First-principles data

[DFT (PBEsol)] TlInCd₂F₄Cl₂ in #107, under an applied pressure of 2 GPa (remark: without LO-TO splitting): ω_max(Γ) = 429 cm⁻¹
[r²SCAN+D3(BJ)] Pd3TeS3Se2 in Cm, on the lattice of Pt3TeS3Se2 (remark: without LO-TO splitting): ω_max(Γ) = 283 cm⁻¹
[PET-OMAD-S (machine-learned potential)] Bi₂Ti₄O₁₁ in #12, uniaxial [010] strain of -1% (remark: without LO-TO splitting): ω_max(Γ) = 862 cm⁻¹
[SevenNet-0+D3(BJ) (machine-learned potential)] high-temperature tetragonal NbPO₅, (100) plane strained biaxially by +0.8% (remark: without LO-TO splitting): ω_max(Γ) = 1100 cm⁻¹
[DFT (PBEsol)] ordered In₀.₅Al₀.₅P₀.₅Sb₀.₅ in #160, uniaxial [11̄00] strain of +2.4% (remark: doubtful: differences from other cells or methods may come from unequal k-meshes, smearings or other settings; without LO-TO splitting): ω_max(Γ) = 418 cm⁻¹
[hybrid DFT (HSE06)] Pt₄NbW₃ in #139 (remark: without LO-TO splitting): ω_max(Γ) = 212 cm⁻¹
[DFT (PBEsol)] ZrTi3S8 in R-3m, at 3 GPa (remark: without LO-TO splitting): ω_max(Γ) = 386 cm⁻¹
[DFT (PBEsol)] Mg₃Zn₄O₇ in #160, (0001) plane strained biaxially by +2% (remark: without LO-TO splitting): ω_max(Γ) = 627 cm⁻¹
[DFT (PBEsol)] MnNi₂Ga in #123, lattice parameters set to MnIr₂Ga values (remark: without LO-TO splitting): ω_max(Γ) = 195 cm⁻¹
[DFT (PBEsol)] CuIn₂AsSe₂ in #119, (001) plane strained biaxially by +1.5% (remark: without LO-TO splitting): ω_max(Γ) = 216 cm⁻¹
[DFT (PBEsol)] NiCu5 in P2/m (remark: without LO-TO splitting): ω_max(Γ) = 273 cm⁻¹
[DFT (r2SCAN)] ordered LiTaSe₀.₅S₁.₅ in #156, uniaxial [11̄00] strain of +1.5% (remark: without LO-TO splitting): ω_max(Γ) = 449 cm⁻¹
[DFT (PBEsol)] Y2RhSi2 in P4/mbm (remark: without LO-TO splitting): ω_max(Γ) = 390 cm⁻¹
[DFT (r2SCAN)] Pb₃SnO₆ in #148, uniaxial [112̄0] strain of +1% (remark: without LO-TO splitting): ω_max(Γ) = 663 cm⁻¹
[DFT (r2SCAN)] fluorite-type AuIn₂, uniaxial [111] strain of +0.8% (remark: without LO-TO splitting): ω_max(Γ) = 118 cm⁻¹
[MACE-MPA-0+D3(BJ) (machine-learned potential)] ZrSn₂S₅Se in #156 (remark: without LO-TO splitting): ω_max(Γ) = 346 cm⁻¹
[PET-OMAD-S+D3(BJ) (machine-learned potential)] CsRbCaH4 in I4mm (remark: without LO-TO splitting): ω_max(Γ) = 1215 cm⁻¹
[Tersoff (force field)] ordered Si₀.₂₅Ge₀.₇₅ in #160 (remark: without LO-TO splitting): ω_max(Γ) = 435 cm⁻¹
[DFT (PBEsol)] ordered In₀.₈Al₀.₂As in #82 (remark: without LO-TO splitting): ω_max(Γ) = 330 cm⁻¹
[hybrid DFT (HSE06)] CuNb2Sb3 in P-4m2, -1.5% uniaxial strain along [001] (remark: without LO-TO splitting): ω_max(Γ) = 240 cm⁻¹
[rigid-ion Morse (force field)] CaO, (110) plane strained biaxially by -2% (remark: without LO-TO splitting): ω_max(Γ) = 460 cm⁻¹; vs experiment: unstrained CaO (Fm-3m): highest zone-centre phonon = 295 cm⁻¹ (infrared dielectric response)
[PET-OMat-S (machine-learned potential)] B₂Ga₂Al₃P₇ in #160, lattice parameters set to B₂Ga₂Al₃As₇ values (remark: without LO-TO splitting): ω_max(Γ) = 633 cm⁻¹
[GAM] Yb₂O₂Se in #164 (remark: without LO-TO splitting): ω_max(Γ) = 454 cm⁻¹
[DFT (PBEsol)] CdGaAsS in #160 (remark: without LO-TO splitting): ω_max(Γ) = 312 cm⁻¹